Calculated properties

When cubic CsO4Cl in F-43m (+0.5% uniaxial strain along [110]) is calculated with DFT (LDA), the volume is 18.5 Å³ per atom. When unstrained CsO4Cl (F-43m) is measured, the volume is 21.01 Å³/atom (diffraction). When Ba2Hf2As3Br3 in #187 is calculated with DFT-PBEsol, the volume is 27.1 Å³ per atom. We ran DFT (LDA) on SiGe5Sb8 in Pm and found that its volume is 29.3 Å³ per atom. When EuSrHfZrO6 in #216 (at 4 GPa) is calculated with DFT-PBE, the volume is 14.0 Å³ per atom.